Within r²SCAN, the (100) surface of NbAs2 (space group C2/m) (4.1 Å film) is found to have an E_vac − E_F of 5.12 eV.
Experimentally, TaSe2 (P63/mmc) has a work function of 5.5 eV (film, 4 layers, in-situ ultraviolet photoemission). Within r2SCAN+D3(BJ), a 2D sheet of TaSe2 (tantalum selenide) (space group P-6m2, #187) (1L) is found to have an E_vac − E_F of 5.54 eV.
A (101)-oriented surface of intermetallic CuAl5 (space group P4/mmm, #123) (8.2-Å-thick slab) was studied in LDA, where its E_vac − E_F equals 3.94 eV.
A slab cut parallel to the (100) plane of Zr2Ni2Sb (zirconium nickel antimonide) (slab thickness of about 10 Å, indexed in the ordered cell, Ni atoms nearest the surface replaced with Au) was studied in rMS-RPBEl, where its E_vac − E_F equals 3.95 eV.
Within r²SCAN, a (110)-oriented surface of CuAlGe (copper aluminum germanide) (space group F-43m, #216) (6.1-Å-thick slab) is found to have an E_vac − E_F of 4.75 eV.
A (10-10)-oriented surface of intermetallic Ti2Sn (space group P63/mmc, #194) (16.3-Å-thick slab) was studied in r2SCAN-L, where its E_vac − E_F equals 4.11 eV.
A (100)-oriented surface of WSi2C3 (space group Imm2, #44) (7.6-Å-thick slab) was studied in optB88-vdW, where its E_vac − E_F equals 4.99 eV.
Measurements on V (Im-3m) find a work function of 4.44 eV (contact potential). Within HSE06, a (111)-oriented surface of bcc V (16.2-Å-thick slab) is found to have an E_vac − E_F of 3.98 eV.
Within r²SCAN, a (100)-oriented surface of intermetallic RuSn2 (space group I4/mcm, #140) (9.5-Å-thick slab) is found to have an E_vac − E_F of 4.40 eV.
A (110)-oriented surface of intermetallic Nb2MnPd (space group P4/mmm, #123) (4.1-Å-thick slab) was studied in HSE06, where its E_vac − E_F equals 4.33 eV.
A (001)-oriented surface of intermetallic Ba4PdAu (space group C2/c, #15) (12.7-Å-thick slab) was studied in PBEsol, where its E_vac − E_F equals 2.41 eV.
Within MS1, the (101) surface of Ag2Cu3 (space group P4/mmm) (8.3 Å film) is found to have an E_vac − E_F of 4.27 eV.
Within N12, the (11-20) surface of LaPtAs (space group P-6m2) (10.8 Å film) is found to have an E_vac − E_F of 3.31 eV.
Within HISS, a (11-20)-oriented surface of Sc3HfC2S2 (space group P3m1, #156) (5.1-Å-thick slab) is found to have an E_vac − E_F of 2.84 eV.
A (11-20)-oriented surface of V4ZnAlC2 (vanadium zinc aluminum carbide) (space group P-6m2, #187) (4.3-Å-thick slab) was studied in r²SCAN, where its E_vac − E_F equals 4.12 eV.
A (100)-oriented surface of Ge11C (space group C2, #5) (8.1-Å-thick slab) was studied in r²SCAN, where its E_vac − E_F equals 4.59 eV.
Within PBEsol, a (010)-oriented surface of Pd2Ni3GeSi3 (space group Amm2, #38) (5.4-Å-thick slab) is found to have an E_vac − E_F of 4.92 eV.
A (110) film of V5Cr3 (about 8 Å thick, with Ti for the outermost Cr) was studied in MS1, where its E_vac − E_F equals 4.63 eV.
Within HSE06+D3(BJ), a 2D sheet of HfVS2Se2 (space group Cm, #8) (1L) (remark: doubtful) is found to have an E_vac − E_F of 6.31 eV.
Within PBEsol, a slab cut parallel to the (11-20) plane of intermetallic MgSc2Au4In (parent-cubic {110} orientation, thickness of about 12 Å, with replacement of the outermost indium by gallium) is found to have an E_vac − E_F of 4.03 eV.
A (110) film of YAu2In (about 7 Å thick, with Hg for the outermost Au) was studied in HISS, where its E_vac − E_F equals 4.34 eV.
The (0001) surface of CuSe2 (space group P63/mmc) (9.7 Å film) was studied in LDA, where its E_vac − E_F equals 6.26 eV.
A (001)-oriented surface of Zr2BN (space group Cmcm, #63) (4.8-Å-thick slab) was studied in r2SCAN+SOC, where its E_vac − E_F equals 3.31 eV.
A (001)-oriented surface of Zr4TaN4 (zirconium tantalum nitride) (space group I4/m, #87) (9.2-Å-thick slab) was studied in HISS, where its E_vac − E_F equals 2.93 eV.